At the Tersoff (force field) level, SiGe (space group R-3m) (remark: without LO-TO splitting) shows a top optical phonon of 502 cm⁻¹. When Si0.5Ge0.5 (diamond-type random alloy, Fd-3m) is measured, the highest zone-centre phonon is 490 cm⁻¹ (film, 300 K, Raman scattering).
According to MACE-MPA-0 (machine-learned potential), ScLuSi$_2$O$_7$ (space group C2) (remark: without LO-TO splitting) has a top optical phonon of 1064 cm⁻¹.
At the PET-OMat-S (machine-learned potential) level, Ta5C3 (space group P63/mcm) (remark: without LO-TO splitting) shows a top optical phonon of 541 cm⁻¹.
According to DFT (PBEsol), wurtzite GaN (space group P63mc) (+0.5% biaxial strain in the (0001) plane) (remark: without LO-TO splitting) has a top optical phonon of 673 cm⁻¹. When unstrained GaN (P63mc) is measured, the highest zone-centre phonon is 692 cm⁻¹ (300 K, inelastic x-ray scattering).
At the PET-OMAD-S (machine-learned potential) level, Mg$_2$STe (space group P3m1) (ε$_{biax}$ = -1.2% in the (11-20) plane) (remark: without LO-TO splitting) shows a top optical phonon of 343 cm⁻¹.
According to PET-OMat-S (machine-learned potential), intermetallic AgCu$_2$Al (space group P-6m2) (remark: without LO-TO splitting) has a top optical phonon of 326 cm⁻¹.
At the DFT (PBE) level, Na3As-type Rb3As (space group P63/mmc) (+2% biaxial strain in the (0001) plane) (remark: without LO-TO splitting) shows a top optical phonon of 98 cm⁻¹.
At the DFT (PBEsol) level, the titanium nitride TiN (remark: without LO-TO splitting) shows a top optical phonon of 541 cm⁻¹.
At the GFN1-xTB (tight binding) level, WNbSSe3 (space group P3m1) (remark: without LO-TO splitting) shows a top optical phonon of 329 cm⁻¹.
At the PET-OMat-S (machine-learned potential) level, the silver lead tin sulfide Ag$_2$PbSnS$_4$ (space group C2/m) (remark: without LO-TO splitting) shows a top optical phonon of 243 cm⁻¹.
At the r2SCAN meta-GGA level, the scandium aluminum carbide ScAl$_3$C$_3$ (space group P6$_3$/mmc) (ε$_{biax}$ = +0.75% in the (0001) plane) (remark: without LO-TO splitting) shows a top optical phonon of 846 cm⁻¹.
At the rVV10 level, Ge2Ga2O5 (space group P-3m1) (remark: without LO-TO splitting) shows a top optical phonon of 472 cm⁻¹.
At the SevenNet-l3i5 (machine-learned potential) level, the vanadium tantalum silicide VTa$_2$Si$_6$ (space group Fmmm) (remark: without LO-TO splitting) shows a top optical phonon of 429 cm⁻¹.
According to PET-OMAD-S (machine-learned potential), TiSiC2 (space group P63mc) (remark: without LO-TO splitting) has a top optical phonon of 784 cm⁻¹.
At the PET-OMat-S (machine-learned potential) level, an ultrathin sheet of tin selenide SnSe$_2$ (fixed ZrSe$_2$ cell) (remark: without LO-TO splitting) shows a top optical phonon of 259 cm⁻¹.
At the DFT (PBEsol) level, the hafnium niobium iridium oxide HfNbIr$_2$O$_8$ (space group C2/m) (remark: without LO-TO splitting) shows a top optical phonon of 757 cm⁻¹.
According to DFT (PBE), Sc2GaAlN4 (space group R3m) (at 3 GPa) (remark: without LO-TO splitting) has a top optical phonon of 699 cm⁻¹.
At the PET-OMAD-S (machine-learned potential) level, LaZnPO (space group P4/nmm) (remark: without LO-TO splitting) shows a top optical phonon of 406 cm⁻¹.
According to DFT-LDA, rock-salt SnSe (ε$_{biax}$ = +1.6% in the (001) plane) (remark: without LO-TO splitting) has a top optical phonon of 40 cm⁻¹.
According to DFT (PBEsol), Ga$_2$PAs (space group P3m1) (ε$_{biax}$ = -1.5% in the (0001) plane) (remark: without LO-TO splitting) has a top optical phonon of 356 cm⁻¹.
At the DFT (PBEsol) level, the aluminum gallium nitride AlGaN$_2$ (space group P4/mmm) ([110] axis strained by +1%, remaining dimensions unchanged) (remark: without LO-TO splitting) shows a top optical phonon of 638 cm⁻¹.
According to PET-OMat-S (machine-learned potential), SrCo3O4 (space group Pm-3m) (remark: without LO-TO splitting) has a top optical phonon of 577 cm⁻¹.
At the DFT (PBEsol) level, Sn$_3$SiO$_8$ (space group Cmmm) (remark: without LO-TO splitting) shows a top optical phonon of 781 cm⁻¹.
At the SevenNet-0+D3(BJ) (machine-learned potential) level, CaF2 (space group Fm-3m) (-1% biaxial strain in the (001) plane) (remark: without LO-TO splitting) shows a top optical phonon of 313 cm⁻¹. In the lab, unstrained CaF2 (fluorite, Fm-3m) shows a highest zone-centre phonon of 323 cm⁻¹ (single crystal, 300 K, Raman spectroscopy).
At the DFT (PBEsol) level, CuAu I (remark: without LO-TO splitting) shows a top optical phonon of 215 cm⁻¹.
At the r2SCAN meta-GGA level, ZrSiC$_2$ (space group P3m1) (remark: without LO-TO splitting) shows a top optical phonon of 860 cm⁻¹.
According to SevenNet-l3i5 (machine-learned potential), the lithium tantalum niobium selenide Li$_2$TaNbSe$_6$ (space group R3) (remark: without LO-TO splitting) has a top optical phonon of 269 cm⁻¹.
At the DFT (PBEsol) level, an ultrathin sheet of TaAsCl (+3.2% uniaxial strain along the shortest lattice vector, other dimensions fixed) (remark: without LO-TO splitting) shows a top optical phonon of 306 cm⁻¹.
According to DFT (PBEsol), Na3As-type Na$_3$Sb (ε$_{biax}$ = +2.4% in the (11-20) plane) (remark: without LO-TO splitting) has a top optical phonon of 193 cm⁻¹.
According to r2SCAN meta-GGA, the lanthanum iridium germanide LaIrGe$_3$ (space group I4mm) (remark: without LO-TO splitting) has a top optical phonon of 252 cm⁻¹.
According to DFT (PBEsol), Ga$_4$In$_4$ScY$_3$N$_{12}$ (space group P3m1) (fixed Y$_3$ScIn$_4$Al$_4$N$_{12}$ cell) (remark: without LO-TO splitting) has a top optical phonon of 629 cm⁻¹.
At the PET-OMAD-S (machine-learned potential) level, the cadmium mercury telluride Cd$_5$Hg$_3$Te$_8$ (space group Cm) (remark: without LO-TO splitting) shows a top optical phonon of 153 cm⁻¹.